PbZrO3 in #62 / PBE / mass density 8.035 g cm⁻³ / nearest-neighbor distance averaged over all atoms 2.204 angstrom / cell parameter a 5.884 angstrom / lattice constant b 8.298 angstrom / cell length c 5.865 angstrom / minimum distance from Pb to any other atom 2.563 angstrom [expt.: PbZrO3 (Pbam): density 8.3 g/cm³]
VTaC2 in #166, biaxial ε_∥ = -0.5%, (0001) plane / optB86b-vdW / density of states N(E) averaged over approximately E_F ± 0.2 eV 0.414 states/eV per atom / Fermi velocity averaged over the Fermi surface 4.795 10⁵ m/s
ordered InSe0.875S0.125 in #156 / PBE+D3(BJ) / cell volume per atom 28.9 Å^3/atom
2H-InAs / SevenNet-0 (machine-learned potential) (remark: without LO-TO splitting) / top zone-centre optical mode 189 cm⁻¹ [expt.: InAs (P63mc): highest zone-centre phonon 217.2 cm⁻¹ (nanostructure, 78 K, Raman scattering)]